thallium fluoride (TlF) [P63/mmc] / r2SCAN+rVV10 / computed Eg^dir 3.183 eV
Ga3AlN3P [R3m], -0.5% biaxial strain in the (0001) plane / B3PW91 / computed Eg^dir 1.298 eV
KLaTi2O6 [Amm2] / HSEsol / computed Eg^dir 3.501 eV
SnGe2SeTe2 [I4/mmm] / r2SCAN+rVV10 (remark: doubtful: the gap is so narrow that the bands may be crossed or inverted) / computed Eg^dir 0.164 eV
cubic silicon nitride, +1.6% uniaxial strain along [110], other dimensions held / HSE06 / computed Eg^dir 4.553 eV / hole effective mass mh* harmonically averaged over directions 0.708 m_e / energy relative to the unstrained structure 4.671 meV/atom / uniaxial stress (tension positive) 11.54 GPa [expt.: unstrained Si3N4 (Fd-3m): band gap 5.05 eV]
MgZrSi2O7 [C2] / vdW-DF / computed Eg^dir 4.631 eV
Ca3MgC6 [Pm] / r2SCAN / computed Eg^dir 2.048 eV
Cl [Cmce] / HSE06+D3 / computed Eg^dir 4.404 eV / energy relative to the P21/c phase -6.31 meV/atom
Cu2GeS2Te [Imm2] / PBE0 / computed Eg^dir 1.902 eV
SrMgYTaO6 [F-43m], on the lattice of BaMgYTaO6 / HSE06 / computed Eg^dir 4.605 eV / hole effective mass mh* harmonically averaged over directions 1.094 m_e
In5PAs3Sb [Imm2] / HSE06 / computed Eg^dir 0.328 eV / hole effective mass mh* harmonically averaged over directions 0.065 m_e
ordered Si0.2Ge0.8 [R-3m], at 1.5 GPa / PBEsol / computed Eg^dir 0.264 eV [expt.: Si0.2Ge0.8 (hexagonal (lonsdaleite, 2H) random alloy, P63/mmc): band gap 0.57 eV (nanostructure, 4 K, photoluminescence)]
LiZnCdGaSe4 [I-4], +2.25% biaxial strain in the (110) plane, other dimensions held / r2SCAN / computed Eg^dir 1.856 eV
Pb4Hf3O10 [I4/mmm] / PBEsol / computed Eg^dir 2.107 eV
Ba2Bi2O7 [C2/m], -3.6% biaxial strain in the (010) plane, other dimensions held / evGW0@r2SCAN / computed Eg^dir 3.632 eV
CdHg3MgTe5 [R3m], at 4.5 GPa / HSE06 / computed Eg^dir 0.802 eV
SrSn2Se3 [Immm], +2.4% uniaxial strain along [010] / HSE06 / computed Eg^dir 1.205 eV / energy relative to the unstrained structure 5.128 meV/atom / uniaxial stress (tension positive) 2.453 GPa
Hf4SnSSe9 [Cm] / HSE06+D3 / computed Eg^dir 1.518 eV
Ca10SeSTe8 [C222] / PBEsol / computed Eg^dir 2.331 eV
CuAgPO3 [Pc] / HSE12s+SOC / computed Eg^dir 2.448 eV / hole effective mass mh* harmonically averaged over directions 1.650 m_e
C8H4Cl2N2 [C2/c], at 2 GPa / LDA / computed Eg^dir 2.380 eV
Ag2HgGeSe4 [Pmn21], +2% biaxial strain in the (001) plane, other dimensions held / HSE06 / computed Eg^dir 0.543 eV
In2STe2 [C2/m] / HSE06+D3(BJ) / computed Eg^dir 2.090 eV
copper germanium sulfide (Cu2GeS3) [Imm2], at 10 GPa / r2SCAN (remark: doubtful: the gap is so narrow that the bands may be crossed or inverted) / computed Eg^dir 0.313 eV [expt.: Cu2GeS3 (Cc) at ambient pressure: band gap 1.59 eV (exciton photoluminescence)]